Computed values

At the MACE-MPA-0 (machine-learned potential) level, tetragonal dicobalt boride (Co2B) (I4/mcm) (under biaxial strain of -0.8% in the (001) plane) shows an atomic volume of 9 A^3/atom. Experiment gives unstrained Co2B (I4/mcm) a volume of 8.85 Å³/atom (diffraction).
According to DFT (r2SCAN), tetragonal Ti4Pd (I4/mmm) has an atomic volume of 16 A^3/atom.
At the rVV10 level, trigonal IrOCl (P3m1) shows an atomic volume of 15 A^3/atom.
At the DFT-LDA level, cubic iron disilicide (FeSi2) (Fm-3m) (under biaxial strain of +1% in the (111) plane) shows an atomic volume of 12 A^3/atom. When unstrained FeSi2 (P4/mmm) is measured, the volume is 12.47 Å³/atom (diffraction).
According to rVV10, HfZrS2Te2 (Cm) (-1% biaxial strain in the (100) plane) has an atomic volume of 27 A^3/atom.
According to DFT (PBEsol), triclinic Sn3As2Se3S3 (P1) has an atomic volume of 26 A^3/atom.
According to DFT (r2SCAN), orthorhombic Ga2TaSbO8 (Cmmm) has an atomic volume of 11 A^3/atom.
According to DFT (PBEsol), tetragonal ZrSe (P4/nmm) has an atomic volume of 20 A^3/atom.
According to DFT (PBEsol), CrAu5 (Cmmm) (-2.25% biaxial strain in the (001) plane) has an atomic volume of 16 A^3/atom.
According to HSEsol, tetragonal Ti3Pt2Si (P4/mmm) has an atomic volume of 14 A^3/atom.
At the HSE12s level, Ir5Ni (P4/mmm) shows an atomic volume of 13 A^3/atom.
At the PBEsol+D3(BJ) level, Na2AgCl3 (Immm) (+2% biaxial strain in the (001) plane) shows an atomic volume of 21 A^3/atom.
At the DFT (r2SCAN) level, BaPbGe2O6 (Fm-3m) shows an atomic volume of 12 A^3/atom.
According to WC, tetragonal GaBP2 (P-4m2) (under biaxial strain of +1.2% in the (110) plane) has an atomic volume of 16 A^3/atom.
According to DFT (PBEsol), In2TeN (P4/mmm) has an atomic volume of 22 A^3/atom.
At the DFT (r2SCAN) level, β-hafnium molybdate shows an atomic volume of 13 A^3/atom.